Computed values

compound & space group & system & method & computed band-gap energy [eV] & experiment \\
\hline
FePd6Au & P4/mmm & +1% biaxial strain in the (110) plane & GGA-PBEsol & 0.00 & - \\
W$_{2}$MoGe$_{3}$Si$_{3}$ & Cm & -0.75% strain applied along the [001] axis & GGA-PBEsol & 0.00 & - \\
Ru$_{2}$Rh$_{3}$CoAl$_{6}$ & Pmmm & -1% strain applied along the [001] axis & GGA-PBE & 0.00 & - \\
Mo$_{6}$GaAs & Pm$\bar{3}$ & (001) plane strained biaxially by +2% & LDA & 0.00 & - \\
Ba2F2ClI & P4mm & -0.5% uniaxial strain along [110] & HSE06@PBE & 5.46 & - \\
NaAlSTe & Pmm2 & - & HSE & 1.01 & - \\
ordered MoSe$_{1.5}$Te$_{0.5}$ & Pmm2 & (010) plane strained biaxially by -1.5% & GLLB-SC & 0.74 & MoSe1.5Te0.5 (alloy, P63/mmc): optical gap 1.42 eV (1 layer, photoluminescence peak) \\
ordered GaTe$_{0.5}$Se$_{0.5}$ & R3m & (0001) plane strained biaxially by -0.75% & PBEsol+D3 & 0.36 & GaTe0.5Se0.5 (alloy, monoclinic, C2/m): band gap 1.8 eV (nanostructure, photoluminescence) \\
ordered Ge$_{0.5}$Si$_{0.5}$C & P$\bar{4}$m2 & - & GGA-PBE & 1.50 & - \\
TiSn$_{2}$S$_{3}$Se$_{3}$ & P3m1 & (0001) plane strained biaxially by -0.75% & HSE & 0.83 & - \\
ordered In$_{0.375}$Al$_{0.625}$N & P3m1 & - & GGA-PBEsol & 0.39 & - \\
wurtzite cadmium monosulfide & P6$_{3}$mc & - & GGA-PBE & 1.03 & band gap 2.42 eV \\
WZrS2Te2 & P-6m2 & +0.5% biaxial strain in the (0001) plane & r²SCAN & 0.00 & - \\
ordered W$_{0.5}$Mo$_{0.5}$S$_{2}$ & - & 2D sheet, uniaxial strain ε$_{xx}$ = +3.2%, x ∥ shortest lattice vector & GGA-PBEsol & 1.62 & - \\
beta-tridymite silicon(IV) oxide & - & - & HSE06@PBE & 7.17 & SiO2 (phase not stated): band gap 9.0 eV (300 K) \\
RbKPtI$_{6}$ & F$\bar{4}$3m & +1.5% strain applied along the [111] axis & HSE06@PBE & 0.97 & - \\